- MgO6Sr5 (space group C2/m), (100) biaxial strain, ε = +1%: RS-DDH theoretical minimum direct band gap 5.893 eV
- OPdRb2Se (space group Imm2): DFT-HSE06 longest Pd–X distance (X = first-shell neighbor) 2.403 Å
- Ir3Ta (space group P6_3/mmc): DFT-PBEsol room-temperature resistivity 8.9 μΩ·cm
- BaCu2GaGe (space group I-4m2): PET-MAD-S 1.6 (machine-learned potential) (remark: without LO-TO splitting) maximum zone-center phonon frequency (no LO-TO splitting) 186 cm^-1
- Ag2CdSiSe2S2 (space group Pc): MS-PBEl me* 0.17 m0
- AgCuSSiTe3Zn (space group P1), (001) biaxial strain, ε = -1.6%: DFT-r2SCAN theoretical Eg 0.64 eV
- NiTi martensite, ε = +2% along [100], all other strain components zero: DFT-HSE06 theoretical Eg 0.00 eV [lab value: unstrained NiTi (martensite, P21/m): band gap 0 eV (metallic, no gap)]
- Co2PdNi3As3 (space group Amm2): HSE12s density of states within about 0.4 eV of the Fermi energy 0.245 states/eV per atom
- NbSe2 (space group C2/m): rev-vdW-DF2 average volume per atom 22.1 Å^3/atom [lab value: NbSe2 (P-6m2): volume 22.24 Å³/atom (diffraction)]
- AgI4Li2Na (space group I-42m): optB88-vdW average volume per atom 36.5 Å^3/atom
- MgIn2Se4 (space group P-42m): DFT-r2SCAN average volume per atom 28.7 Å^3/atom
- VNbCN (space group P4/nmm): AM05 density of states within about 0.2 eV of the Fermi energy 0.553 states/eV per atom
- Al3As3GaP (space group Cm), (010) biaxial strain, ε = -0.5%: DFT-PBEsol average volume per atom 22.0 Å^3/atom
- Hf2MoCu (space group Fm-3m): DFT-r2SCAN bulk modulus K 157 GPa
- GaInSe2 (space group Pmn2_1): DFT-PBEsol average volume per atom 23.8 Å^3/atom
- Pt2Si2TiZr (space group P-4m2), (100) biaxial strain, ε = -2.4%: DFT-PBEsol (remark: without LO-TO splitting) maximum zone-center phonon frequency (no LO-TO splitting) 379 cm^-1
- Cl2H2KNa3O2 (space group Pm): DFT-r2SCAN average distance between K and its 4 nearest neighbours 2.682 Å, average distance between Na and its 4 nearest neighbours 2.473 Å
- AsAuO2Ti4 (space group P-6m2): DFT-r2SCAN mass density 7.760 g/cm3, average nearest-neighbor distance 2.259 Å, unit-cell parameter a 3.185 Å, unit-cell parameter c 12.07 Å, mean bond length between the O site and its 6 nearest neighbours 2.124 Å
- LiNbO3 (space group P-1): r2SCAN+D3(BJ) formation enthalpy -2.76 eV/atom [lab value: LiNbO3 (hexagonal, R3c): formation enthalpy -1365.2 kJ/mol (298 K)]
- AgCsO4Os (space group I-4): DD-RSH-CAM theoretical Eg 3.66 eV
- RbSbSn (space group P3m1): DFT-r2SCAN me* 0.12 m0
- CoMnNiPt (space group Pmmm): DFT-r2SCAN unit-cell parameter a 3.656 Å, unit cell dimension b 3.742 Å, unit-cell parameter c 3.765 Å, mass density 11.85 g/cm3, average nearest-neighbor distance 2.616 Å, shortest bond length from Co to its first coordination sphere 2.616 Å
- IrSi5Ti2 (space group C222): TM formation enthalpy -0.66 eV/atom
- Ba3O7Ti2 (space group Fmm2), -0.75% uniaxial deformation along [010]: DFT-PBEsol minimum optical phonon frequency ω_min at the Γ point (imaginary modes negative) 77.35 cm^-1, mean high-frequency relative permittivity 5.463, direction-averaged n(0) 2.337